When InGaAlSb3 (Imm2) is calculated with PBEsol, the formation energy is -0.09 eV per atom.
We ran MACE-MPA-0 (machine-learned potential) on TaP4 (P4/mmm) and found that its volume is 16.8 Å³ per atom.
When NaCl-type thallium bromide is calculated with GW (G0W0@LDA), the theoretical band gap is 3.13 eV. Experimentally, TlBr (CsCl type, Pm-3m) has a band gap of 2.68 eV.
When orthorhombic In2YAlN4 (Ama2, #40) is calculated with PET-OMat-S+D3(BJ) (machine-learned potential), the formation energy is -0.75 eV per atom.
We ran PBEsol on Na3AgO (Pm-3m) (-2.4% biaxial strain in the (001) plane, other dimensions held) and found that its lowest optical phonon at the zone centre (negative if imaginary) is 91.81 cm⁻¹.
When FeScO3 (R32) (at 4 GPa) is calculated with PBEsol, the lattice constant a is 5.095 Å, the lattice constant c is 13.93 Å, the density is 4.734 g/cm³, the mean distance to the nearest neighbour is 1.964 Å and the mean distance from the Sc site to its 6 nearest neighbours is 2.096 Å.
When CdIn2Se4 (I-4m2) is calculated with PBE+D3(BJ), the formation energy is -0.37 eV per atom.
When orthorhombic TaNb5P6 (Imm2, #44) (under biaxial strain of +1.2% in the (010) plane) is calculated with PET-OMAD-S (machine-learned potential), the volume is 15.8 Å³ per atom.
We ran PBE on rhombohedral LuGaAl2O6 (R3, #146) and found that its theoretical band gap is 3.79 eV.
When orthorhombic RuCoIrPtSi8 (Pmm2, #25) is calculated with r²SCAN (remark: doubtful: it includes the strain energy of another functional's geometry), the formation energy is -0.43 eV per atom.
When MgZnO2 (Cm) (+2% uniaxial strain along [100], other dimensions held) is calculated with PBE, the energy relative to the unstrained cell is 2.502 meV/atom and the uniaxial stress, positive in tension is 3.434 GPa.
When trigonal CsSbP2O8 (P-3, #147) (under uniaxial strain of +1.6% in the [0001] direction, other dimensions fixed) is calculated with LDA, the theoretical smallest direct gap is 3.265 eV.
When rhombohedral InAg7O4 (R-3m, #166) is calculated with r²SCAN, the electron effective mass is 0.31 electron masses.
When TaNbRu2 (P4/mmm) (+2.25% biaxial strain in the (001) plane) is calculated with PET-OMAD-S (machine-learned potential), the energy relative to the unstrained cell is 12.23 meV/atom and the mean in-plane stress, positive in tension is 4.666 GPa.
We ran PBE on rhombohedral Na3CuI4 (R-3m, #166) (at 2 gigapascals) and found that its change in volume is -7.876 %.
When cubic YF3 (yttrium fluoride) (Fm-3m, #225) is calculated with PBE, the density is 5.593 g/cm³, the mean distance to the nearest neighbour is 2.414 Å, the lattice constant a is 5.575 Å and the mean distance from the Y site to its 8 nearest neighbours is 2.414 Å. In the lab, YF3 (orthorhombic YF3 type, Pnma) shows a density of 5.069 g/cm³ (X-ray density, X-ray diffraction).
We ran PBEsol on tetragonal PdPb2 (I4/mcm, #140) and found that its lattice constant a is 6.875 Å, its lattice constant c is 5.813 Å, its density is 12.59 g/cm³ and its mean distance to the nearest neighbour is 2.940 Å. As measured, it has a = 6.84, c = 5.82 Å (CuAl2 type (C16)).
When trigonal GeSiO4 (P312, #149) is calculated with PBE0, the theoretical band gap is 7.03 eV.
We ran MACE-MPA-0 (machine-learned potential) on orthorhombic Nb4Ga3Al (Pmmm, #47) and found that its lowest optical phonon at the zone centre (negative if imaginary) is 38.72 cm⁻¹.
We ran LAK on B2 MgAu (Pm-3m) (at 4 GPa) and found that its volume is 17.4 Å³ per atom. Experiment gives MgAu (Pm-3m) at ambient pressure a volume of 17.31 Å³/atom (diffraction).
We ran r²SCAN on tetragonal CaAl2TiO6 (P4/mmm, #123) and found that its theoretical smallest direct gap is 1.031 eV.
We ran PBEsol on monoclinic Cu4In3ScO8 (P2/m, #10) and found that its formation energy is -1.49 eV per atom.
When HfZr4C2N3 (R3m) (at 8 GPa) is calculated with SCAN, the volume is 11.9 Å³ per atom.
We ran PET-OMat-S (machine-learned potential) on monoclinic Fe4CoPd (Pm, #6) and found that its formation energy is 0.03 eV per atom.
We ran PET-OMat-S (machine-learned potential) on Co3Cu3Cd2N2 (P-4m2) (+0.8% biaxial strain in the (001) plane) and found that its volume is 12.0 Å³ per atom.
When cotunnite (lead chloride) (Pnma, #62) (under biaxial strain of +4.5% in the (001) plane) is calculated with r²SCAN, the energy relative to the unstrained cell is 14.69 meV/atom and the mean in-plane stress, positive in tension is 1.901 GPa.
We ran r2SCAN+SOC on tetragonal ThP2 (P4/nmm, #129) and found that its formation energy is -1.17 eV per atom.
When SnSi5C2 (Cm) is calculated with r²SCAN, the shortest distance from Si to its first shell of neighbours is 1.899 Å and the longest distance from Si to its first shell of neighbours is 2.361 Å.
When cubic HfN (hafnium nitride) (Fm-3m, #225) (using the TiN cell parameters) is calculated with PW91, the elastic constant C44 is 141.4 GPa, the Poisson's ratio (Hill average) is 0.309, the longitudinal speed of sound in a polycrystal is 7.437 km/s, the transverse speed of sound in a polycrystal is 3.909 km/s and the elastic Debye temperature is 611.3 K. In experiments on unstrained HfN (NaCl type, Fm-3m), the Debye temperature is 291 K (298 K, diffraction, X-ray Debye-Waller factors). In experiments on unstrained HfN (cubic, Fm-3m), the Poisson's ratio is 0.25.
When trigonal Zn2Cd4Se3Te3 (P3m1, #156) is calculated with PET-OMAD-S (machine-learned potential), the bulk modulus is 47 GPa.
We ran MACE-MPA-0+D3(BJ) (machine-learned potential) on GaAlAs2 (Pmn21) and found that its volume is 22.8 Å³ per atom.
We ran PBE on cubic Ni3Pt (Pm-3m, #221) (using the Ni3Fe cell parameters) and found that its theoretical band gap is 0.00 eV.